Within optPBE-vdW, SnTe (space group R-3m) is found to have a softest optical mode frequency at q = 0 (negative if unstable) of 39.75 cm^-1.
Within AM05, Hf$_2$Co$_3$Al (space group R-3m) is found to have an electronic DOS in a window of about ±0.2 eV centered on the Fermi energy of 0.783 states/eV per atom.
PtAlO$_2$ (space group R-3m) was studied in DFT (PBEsol), where its softest optical mode frequency at q = 0 (negative if unstable) equals 175.1 cm^-1.
Within DFT-LDA, Hf$_2$MnRu (space group Fm-3m) is found to have an electronic DOS in a window of about ±0.2 eV centered on the Fermi energy of 0.853 states/eV per atom, a mean magnitude of the group velocity on the Fermi surface of 3.757 10⁵ m/s, a spin polarization P close to the Fermi level of -19.89 % and a highest spin moment of any atom of 0.250 μB.
Within BEEF-vdW, Sn$_3$Ge$_4$C (space group P3m1) is found to have a mean atomic volume of 25.5 Å³/atom.
Within MS-PBEl, SnC (space group P42/mnm) is found to have a mean atomic volume of 17.1 Å³/atom.
MgBi2ZrO6 (space group R-3) was studied in MACE-MPA-0 (machine-learned potential), where its softest optical mode frequency at q = 0 (negative if unstable) equals 81.38 cm^-1.
TiSi$_3$C$_4$ (space group P3m1) was studied in DFT (PBEsol), where its m$_h$* (harmonic average over directions) equals 0.724 m_e, its isotropic shear modulus μ (Hill approximation) equals 90.17 GPa, its Young's modulus E in the Hill approximation equals 235.9 GPa, its elastic tensor component C$_{11}$ equals 415.2 GPa and its elastic tensor component C$_{12}$ equals 112.1 GPa.
Within DFT (PBEsol), Mg$_4$ZnS$_2$TeSe$_2$ (space group Cm) is found to have a static k value of 8.0.
Within r²SCAN+SOC, Li2ZnGeS4 (space group I-42m, No. 121) (remark: doubtful) is found to have a m$_h$* (harmonic average over directions) of 1.354 m_e.
Within PET-MAD-S 1.6 (machine-learned potential), A15 V$_3$Ir is found to have a formation energy from the elements of -0.55 eV per atom.
Cu$_2$In$_2$SSe$_3$ (space group C2) was studied in hybrid DFT (HSE06), where its calculated VBM–CBM gap equals 0.90 eV. Experimentally, CuInSe1.5S0.5 (alloy, I-42d) has a band gap of 1.1 eV (film, 295 K, optical transmission).
Within DFT (PBEsol), AuCl (space group I4$_1$/amd) is found to have a m$_h$* (harmonic average over directions) of 0.360 m_e, an isotropic shear modulus μ (Hill approximation) of 3.14 GPa, a Young's modulus E in the Hill approximation of 8.89 GPa, an elastic tensor component C$_{11}$ of 23.96 GPa and an elastic tensor component C$_{12}$ of 11.06 GPa.
Within mBEEF, TaGe (space group I4$_1$/amd) is found to have a formation energy from the elements of 0.01 eV per atom.
Within WC, LaAu2Sn2 (space group I4/mmm) is found to have a mean atomic volume of 24.1 Å³/atom.
Within DFT (PBEsol), Ru2PtNi (space group Pmmm) is found to have a shear sound speed (polycrystalline) of 3.155 km s⁻¹ and a θ$_D$^el of 444.7 K.
Within hybrid DFT (HSE06), A15 V$_3$Ga (shear strain of +1.8% between the [110] and [001] directions) (remark: doubtful: the cells may differ in a second way, such as a distortion that only some of them made, so their differences needn't come from the stated change) is found to have an electronic DOS in a window of about ±0.2 eV centered on the Fermi energy of 1.198 states/eV per atom, an E$_{strained}$ − E$_{unstrained}$ of -0.346 meV per atom and a shear stress component of -0.733 GPa.
Within DFT (PBEsol), Ti3MoC4 (space group R-3m) is found to have an elastic tensor component C$_{33}$ of 532.8 GPa, an elastic tensor component C$_{44}$ of 219.0 GPa, a Poisson's ratio (Voigt–Reuss–Hill average) of 0.213, a longitudinal sound speed in the polycrystalline material of 9.720 km s⁻¹, a shear sound speed (polycrystalline) of 5.867 km s⁻¹ and a θ$_D$^el of 898.4 K.
MoAl (space group P4/nmm) was studied in DFT (PBEsol), where its ab-plane ρ × λ equals 10.83 10⁻¹⁶ Ω m² and its ρλ figure of merit for c-axis transport equals 19.04 10⁻¹⁶ Ω m².
Within HSE12, Ir2In2B (space group Immm) is found to have an electronic DOS in a window of about ±0.2 eV centered on the Fermi energy of 0.250 states/eV per atom.
CdInAlTe4 (space group I-4) was studied in hybrid DFT (HSE06), where its calculated VBM–CBM gap equals 1.97 eV.
Within DFT (PBEsol), FeIr$_3$ (space group P4/mmm) (biaxially strained by +0.75% in the (001) plane) is found to have a lattice parameter c of 3.791 Å, a mass density of 19.48 g/cm³, a mean nearest-neighbor separation of 2.665 Å, a d$_{min}$(Ir–first shell) of 2.665 Å, a maximum first-shell bond length around iridium of 2.683 Å and a strain perpendicular to the (001) plane of -0.630 %. As measured, unstrained FeIr3 (chengdeite, Pm-3m) has a density of 19.3 g/cm³ (X-ray density).
ZrTiSnS$_6$ (space group Cm) was studied in r²SCAN+rVV10, where its mean atomic volume equals 22.0 Å³/atom.
Within DFT (PBEsol), K$_2$TiTeO$_6$ (space group Fm-3m) is found to have an incompressibility of 166 GPa.